Simulation summary

formula	space group	method	result	lab value
KYbW2O8	C2/c	vdW-DF2	spin moment of Yb 0.84 μB	-
YbAs	Fm-3m	DFT-PBEsol	spin moment of Yb 0.00 μB	ordered moment = 0.85 μB (rock salt, for Yb, earlier experiment)
YbKSiS4	P2_1	DFT-r2SCAN	spin moment of Yb 0.71 μB	-
YbP	Fm-3m	SCAN	spin moment of Yb 0.38 μB	ordered moment = 0.79 μB (for Yb)
AgYbGe	P-62m	r2SCAN+D3	spin moment of Yb 0.37 μB	ordered moment = 1.62 μB (for Yb, neutron diffraction)
NaYbS2	R-3m	DFT (LDA)	spin moment of Yb 0.47 μB	-
W2YbLiO8	P2/c	revPBE+D3	spin moment of Yb 0.82 μB	-
xenotime YbPO4	-	MS2	spin moment of Yb 0.96 μB	-
cubic double perovskite TaYbBa2O6	-	DFT (LDA)	spin moment of Yb 0.82 μB	-
zircon-type VYbO4	-	AM05	spin moment of Yb 0.81 μB	-
Fe2YbO4	R-3m	r2SCAN0	spin moment of Yb 0.99 μB; spin moment of Fe 3.75 μB; spin moment of O 0.31 μB	-
orthoferrite FeYbO3	-	PBE+U	spin moment of Yb 0.76 μB; spin moment of Fe 3.82 μB	-
Yb3K6P5S20	C2/c	r2SCAN+D3	spin moment of Yb 0.75 μB	-
Ti2Yb2O7	Fd-3m	MS2	spin moment of Yb 0.89 μB	ordered moment = 0.95 μB (for Yb, at 0.06 K, by neutron diffraction, on a powder)
YbNaP2S6	P-1	HSE06+D3	spin moment of Yb 0.98 μB	-